Simulation summary

Task: estimate the SevenNet-0+D3(BJ) (machine-learned potential) result for SbF3 (P63) (at 4 GPa).
Answer: atomic volume 14.3 A^3/atom
As measured, SbF3 (Ama2) at ambient pressure has a volume of 16.76 Å³/atom (diffraction).

Q: What does r2SCAN give for Ga5N2PAs2 (R3m)?
A: The atomic volume is 17.5 A^3/atom.